First-principles data

cubic Ir<sub>2</sub>ZnGe (Fm-3m) was studied in rev-vdW-DF2, where its formation energy equals -0.2 eV per atom. rhombohedral Cd<sub>2</sub>Zn<sub>3</sub>S<sub>2</sub>Te<sub>3</sub> (R3m) (+0.8% (0001) biaxial strain) was studied in N12, where its energy relative to the unstrained cell equals 0.664 meV/atom and its mean in-plane stress, positive in tension equals 0.733 GPa. rhombohedral Ag<sub>6</sub>As<sub>2</sub>O<sub>6</sub>SeS (R3) was studied in r2SCAN, where its density equals 5.949 g/cm³, its mean distance to the nearest neighbour equals 1.927 Å, its lattice constant a equals 8.808 Å, its lattice constant c equals 12.51 Å and its mean distance from the As site to its first shell of neighbours equals 2.381 Å. tetragonal SrRhGa (P4/nmm) (+0.75% (001) biaxial strain) was studied in r2SCAN (remark: without LO-TO splitting), where its highest zone-center phonon frequency equals 223 cm⁻¹. trigonal CaV<sub>2</sub>PdO<sub>8</sub> (P-3) (fixed BaV<sub>2</sub>PdO<sub>8</sub> cell) was studied in HSE06, where its calculated smallest direct gap equals 3.462 eV. Within rVV10, Lu2AgO2 (I4/mmm) is found to have a density of states within about 0.4 eV of the Fermi level of 0.185 states/eV per atom. tetragonal Cs<sub>2</sub>SF<sub>4</sub>Cl<sub>2</sub> (I4/m) was studied in G0W0+BSE, where its binding energy of the lowest direct exciton equals 1.416 eV, its energy of the lowest bright exciton equals 3.243 eV and its refractive index at 589 nm with excitons equals 1.714. Within r²SCAN+SOC, orthorhombic Y<sub>2</sub>PtAg (Amm2) is found to have a density of states within about 0.2 eV of the Fermi level of 0.597 states/eV per atom and a mean Fermi velocity of 4.345 10⁵ m/s. Cd2Zn (C2/m) was studied in PBEsol (remark: without LO-TO splitting), where its highest zone-center phonon frequency equals 166 cm⁻¹. When unstrained BP (F-43m) is measured, the band gap is 2.0 eV (300 K). wurtzite BP (P63mc) (+3% uniaxial strain along [11-20]) was studied in HSE06, where its calculated band gap equals 1.4 eV. Within r2SCAN, cubic Lu<sub>3</sub>GaC (Pm-3m) is found to have a volume of 21 Å³ per atom. rhombohedral Pb<sub>2</sub>MgSnTe<sub>4</sub> (R3m) (-1% (11-20) biaxial strain) was studied in PBEsol, where its energy relative to the unstrained cell equals 1.639 meV/atom and its mean in-plane stress, positive in tension equals -0.861 GPa. Within BLYP, orthorhombic Al<sub>3</sub>NPAs (Imm2) (remark: doubtful) is found to have a hole mass (harmonic mean over directions) of 0.309 m_e. tetragonal K<sub>3</sub>In<sub>2</sub>Br<sub>5</sub> (I4/mmm) was studied in PET-OMat-S (machine-learned potential), where its volume equals 38 Å³ per atom. Within r2SCAN, tetragonal HfZrIn (I4mm) is found to have a density of states within about 0.2 eV of the Fermi level of 0.918 states/eV per atom, a mean Fermi velocity of 3.862 10⁵ m/s, a Drude plasma energy (mean over directions) of 4.657 eV, a Drude plasma energy (in the basal plane) of 5.020 eV, a Drude plasma energy (along c) of 3.828 eV and a resistivity times mean free path, ρλ (mean over directions) of 10.63 10⁻¹⁶ Ω m². chalcopyrite AgInSe2 (I-42d) (+1% biaxial strain in the (110) plane) was studied in r2SCAN, where its energy relative to the unstrained cell equals 1.247 meV/atom and its mean in-plane stress, positive in tension equals 0.709 GPa. orthorhombic LuHgOS (Cmme) was studied in r²SCAN+D3(BJ), where its density of states within about 0.2 eV of the Fermi level equals 0.619 states/eV per atom. Within LDA (VWN), tetragonal Co<sub>2</sub>PdPt<sub>5</sub> (I4/mmm) (-1.2% [001] uniaxial strain) is found to have a density of states within about 0.2 eV of the Fermi level of 1.470 states/eV per atom, a spin polarisation near the Fermi level of -46.55 % and a largest spin moment on one atom of 1.926 μB. Within PBEsol, hexagonal RbBaCO<sub>3</sub>F (P-6m2) (remark: doubtful: the cell is unstable against strain in DFT) is found to have a Young's modulus (Hill average) of 28.16 GPa, a Poisson's ratio (Hill average) of 0.385, a longitudinal speed of sound in a polycrystal of 3.763 km/s, a transverse speed of sound in a polycrystal of 1.630 km/s and an elastic Debye temperature of 206.5 K. Within PET-OMat-S (machine-learned potential), monoclinic Cu<sub>2</sub>CoIrS<sub>4</sub> (Pm) is found to have a formation energy of -0.3 eV per atom. Within PBEsol, monoclinic Cu<sub>2</sub>HgSiSTeSe<sub>2</sub> (Cm) is found to have a bulk modulus of 68 GPa. TaW4 (I4/mmm) was studied in rev-vdW-DF2, where its density of states within about 0.2 eV of the Fermi level equals 0.328 states/eV per atom. Within optPBE-vdW, rhombohedral Al<sub>8</sub>As<sub>5</sub>Sb<sub>3</sub> (R3m) (remark: doubtful: it includes the strain energy of another functional's geometry) is found to have a formation energy of -0.4 eV per atom. Within WC, orthorhombic TiMoGe (Pmm2) is found to have a density of states within about 0.2 eV of the Fermi level of 0.555 states/eV per atom. Within PBEsol, trigonal Pb<sub>2</sub>SnSTe<sub>2</sub> (P3m1) (-1.6% (0001) biaxial strain) (remark: without LO-TO splitting) is found to have a highest zone-center phonon frequency of 180 cm⁻¹. When Al0.75Ga0.25N (alloy, wurtzite, P63mc) is measured, the band gap is 5.25 eV (film, 300 K, deep-UV photoluminescence). rhombohedral GaAl<sub>3</sub>N<sub>4</sub> (R3m) (+2% (0001) biaxial strain) was studied in GW (G₀W₀@PBE), where its calculated band gap equals 4.1 eV. tetragonal TaNb<sub>2</sub>N<sub>3</sub> (P4/mmm) was studied in PBEsol, where its density of states within about 0.4 eV of the Fermi level equals 0.682 states/eV per atom and its highest zone-centre vibration of the computed cell equals 680.7 cm⁻¹. monoclinic Mg<sub>2</sub>La<sub>2</sub>Ag<sub>2</sub>SiGe<sub>3</sub> (C2) was studied in r²SCAN+SOC, where its density of states within about 0.4 eV of the Fermi level equals 0.404 states/eV per atom and its energy of mixing from MgLaAgSi2 and MgLaAgGe2 in the I-4m2 structure equals 0.849 meV/atom. tetragonal V<sub>2</sub>Pd (P4/nmm) was studied in LDA, where its formation energy equals -0.2 eV per atom. Within r2SCAN, cubic In<sub>2</sub>MnMgF<sub>6</sub> (Fm-3m) is found to have a formation energy of -2.7 eV per atom. Within HSE06, CaLaGa4 (Imm2) (remark: without LO-TO splitting) is found to have a highest zone-center phonon frequency of 208 cm⁻¹. Within WC, Sc2ZrPt3 (Immm) is found to have a density of states within about 0.4 eV of the Fermi level of 0.514 states/eV per atom.